- ordered Sn0.75Ge0.25Te0.75Se0.25 [R3m, #160], -2% biaxial strain in the (0001) plane: PBE volume 31 Å³/atom
- AlH3 [R-3c], +2% uniaxial strain along [0001]: GW (G0W0@PBE) calculated smallest direct gap 4.176 eV; vs expt.: unstrained AlH3 (R-3c): optical gap 3.72 eV (powder, UV-vis diffuse reflectance absorption edge)
- SnTi3Se8 [P-4, #81]: PBEsol lattice constant a 5.655 Å, lattice constant c 10.29 Å, density 4.513 g/cm³, mean distance to the nearest neighbour 2.403 Å
- Ga3PAs2 [P63mc, #186], +1.6% biaxial strain in the (10-10) plane, other dimensions held: PET-MAD-S 1.6 (machine-learned potential) energy relative to the unstrained cell 5.880 meV/atom, mean in-plane stress, positive in tension 2.556 GPa
- Pb2ZnI6 [P3m1, #156]: SevenNet-l3i5+D3(BJ) (machine-learned potential) lowest optical phonon at the zone centre (negative if imaginary) 10.08 cm⁻¹
- ordered In0.4Al0.6P0.6As0.4 [R3m, #160]: RPBE calculated smallest direct gap 1.296 eV
- TaSnS2Se2 [P3m1, #156], -0.8% biaxial strain in the (0001) plane: PBE+D3(BJ) density of states within about 0.2 eV of the Fermi level 0.324 states/eV per atom, mean in-plane stress, positive in tension -1.276 GPa
- ordered TiSi0.5Ge0.5 [Pmmm, #47]: PBE (remark: doubtful: it includes the strain energy of another functional's geometry) energy of formation -0.5 eV/atom
- ZrMoN2 [P-6m2, #187]: RPBE density of states within about 0.2 eV of the Fermi level 0.507 states/eV per atom, mean Fermi velocity 2.434 10⁵ m/s
- ordered Sn0.5Ge0.25Si0.25O2 [Cmm2, #35], -1.5% biaxial strain in the (010) plane: rigid-ion Morse (force field) energy relative to the unstrained cell 8.393 meV/atom, mean in-plane stress, positive in tension -8.920 GPa
- W2MoSi6 [C222, #21], at 10 GPa: PBE calculated band gap 0.0 eV
- ordered Hg0.5Zn0.5Se0.5Te0.5 [R3m, #160]: r2SCAN lowest optical phonon at the zone centre (negative if imaginary) 28.76 cm⁻¹
- AgLaNb2O7 [I-4m2, #119], at 7.5 GPa: PBEsol lattice constant a 3.839 Å, lattice constant c 20.22 Å, density 6.066 g/cm³, mean distance to the nearest neighbour 2.002 Å, shortest distance from O to its first shell of neighbours 1.784 Å, longest distance from O to its first shell of neighbours 2.205 Å
- VSn4S9Se [P3m1, #156], +1.2% biaxial strain in the (0001) plane: PBE+D3(BJ) net moment 0.1 μB/atom
- Cd6As3Bi [R-3m, #166]: PBE density of states within about 0.2 eV of the Fermi level 0.394 states/eV per atom
- ordered In1.5Ga0.5O3 [R-3, #148], R-3 order with 12% unlike pairs: PBE volume 12 Å³/atom
- Pb4Zr2Sb2O13 [Imm2, #44], -1.2% uniaxial strain along [100]: PET-OMat-S (machine-learned potential) volume 15 Å³/atom
- ordered GeS0.5Se0.5 [P4/mmm, #123]: PET-OMat-S (machine-learned potential) bulk modulus 69 GPa
- PbTiCSn [P3m1, #156], at 8 GPa: PBEsol density of states within about 0.4 eV of the Fermi level 0.552 states/eV per atom
- AlInN2 [P4/mmm], at 3 GPa: GW (G0W0@PBEsol) calculated smallest direct gap 3.280 eV; vs expt.: Al0.5In0.5N (alloy, wurtzite, P63mc): optical gap 2.56 eV (film, sputtered on sapphire, degenerate n-type 10^20-10^21 cm-3, Burstein-Moss shifted)
- Ge11C [P3m1, #156], -0.8% biaxial strain in the (0001) plane: PET-OMat-S (machine-learned potential) energy relative to the unstrained cell 1.294 meV/atom, mean in-plane stress, positive in tension -1.208 GPa
- Ge2Si [P-3m1, #164]: PBE lattice constant a 3.996 Å, lattice constant c 9.787 Å, density 4.255 g/cm³, mean distance to the nearest neighbour 2.427 Å
- ordered Cd0.75Hg0.25Se [P-43m, #215]: Stillinger-Weber (force field) shear modulus (Hill average) 27.80 GPa, Young's modulus (Hill average) 71.01 GPa, elastic constant C11 82.73 GPa, elastic constant C12 38.21 GPa, elastic constant C44 32.26 GPa, Poisson's ratio (Hill average) 0.277
- Li3AgH4 [R-3m, #166]: PBEsol density 3.206 g/cm³, mean distance to the nearest neighbour 2.038 Å, lattice constant a 2.901 Å, lattice constant c 28.31 Å, mean distance from the H site to its first shell of neighbours 2.028 Å